First-principles data

Formula & Symmetry & Functional & Atomic volume [Å³ per atom] & experiment \\
\hline
orthorhombic BaTm$_{2}$ZnO$_{5}$ & Pnma & HSE & 13.3 & volume 13.57 Å³/atom (diffraction) \\